First-principles data

- Y₃ScAl₄O₁₂ (space group Pm, no. 6): r2SCAN density 5.09 g/cm³, energy above competing phases 35 meV/atom, cohesive energy 6.85 eV/atom
- FeSi (space group Pm3̄m, no. 221): r2SCAN shear modulus 138 GPa, Young's modulus 355 GPa [measured: FeSi (P213): shear modulus 116.5 GPa (ultrasonic interferometry with synchrotron X-rays), Young's modulus 312 GPa (polycrystal, 273 K, flexural resonance)]
- HfNbO₃N (space group P2₁, no. 4): r2SCAN energy of formation -2.8 eV per atom
- Zr2O3I2 (space group C2/m): r2SCAN bulk modulus 27 GPa
- SmLuO₂I₂ (space group P4mm, no. 99): r2SCAN (remark: 4f moments left out) net moment 0.0 μB per atom
- Ni₃Pd₁₃ (space group Amm2, no. 38): r2SCAN calculated band gap 0.0 eV
- Y₂ThSiON₄(101) surface (space group Fmm2, no. 42): r2SCAN surface energy 1.6 J/m²
- La₁₇GdCu₆O₃₆(001) surface (space group C2/m, no. 12): r²SCAN+U surface energy 1.1 J/m²
- CuInSi2P4 (space group I-4), (101) surface: r2SCAN (remark: may be polar) surface energy 1.0 J/m²
- Ba₃MgSi₂O₈(112̄0) surface (space group P3̄m1, no. 164): r2SCAN ionization potential 5.7 eV
- Pt₁₄ZnGe(011̄2) surface (space group R3m, no. 160): r2SCAN surface energy 1.5 J/m²
- ordered In₀.₂Al₀.₈N (space group P2₁, no. 4): r2SCAN shear modulus 115 GPa, Young's modulus 288 GPa